Computed values

When the (110) face of ordered Mg0.5Cd0.5Se (space group I-42d) (6.4 Å slab) is calculated with GGA-PBEsol, the electron affinity (EA) is 3.82 eV. We ran r²SCAN on In at the Al position (site 3 of 3) in TiTaAl6 (space group Cmmm) (1 in every 24 substituted) and found that its density of states within about 0.4 eV of the Fermi energy is 0.304 states/eV per atom. When Bi2Sb2SeTe5 (space group C2/m) is calculated with HSE06@PBE, the computed energy band gap is 0.41 eV. When Ti2TaW3 (space group P3m1) is calculated with GGA-PBEsol, the B0 is 225 GPa. We ran LDA on the (11-20) face of TlGaPAs (space group P3m1) (6.1 Å slab) and found that its electron affinity (EA) is 4.86 eV. When the (110) face of TiWTe8 (space group P422) (9.1 Å slab) is calculated with SevenNet-0 (machine-learned potential), the surface formation energy is 0.00 J/m2. We ran GGA-PBEsol on InGa5N6 (space group Cm) and found that its Voigt–Reuss–Hill shear modulus is 93.71 GPa and its VRH Young's modulus is 238.9 GPa. We ran HSE06@PBE on the (11-20) face of ordered Ga0.5Al0.5N (space group P3m1) (4.8 Å slab) and found that its VBM depth below vacuum is 6.31 eV. When zirconium diphosphide (space group Pnma) is calculated with GGA-PBEsol, the density of states within about 0.4 eV of the Fermi energy is 0.184 states/eV per atom. We ran GGA-PBEsol on the (001) face of tungsten digermanide (space group I4/mmm) (8.2 Å slab) and found that its workfunction is 4.60 eV. When NiCuAl (space group P3m1) is calculated with GGA-PBE, the computed energy band gap is 0.00 eV. We ran PET-OMat-S (machine-learned potential) on a neutral vacant Ru site in CsCl-type RuGa (32-atom supercell, Ru-rich conditions) and found that its defect formation energy is 0.42 eV. When the (110) face of ordered Si1.5Ge0.5C (space group C2221) (9.1 Å slab) is calculated with GGA-PBEsol, the avg. NN distance rNN is 2.006 angstrom, the distance between the top and bottom atomic planes of the slab is 8.770 angstrom and the separation of the closest pair of atoms is 1.886 angstrom. We ran GGA-PBE on the (11-20) surface of Cd2SSe (space group R3m) (6.4 Å film) and found that its surface formation energy is 0.32 J/m2. When Sb substituting for Ti in TiSnO4 (space group F-43m) (1 in 4) is calculated with r²SCAN, the computed maximum gap around the Fermi energy is 2.477 eV and the computed E_LUMO − E_HOMO is 0.299 eV. Experimentally, SiO2 (P42/mnm) has an optical gap of 8.75 eV (single crystal, 290 K, optical absorption threshold). We ran PW91 on low cristobalite (silica) and found that its computed smallest direct gap is 5.670 eV.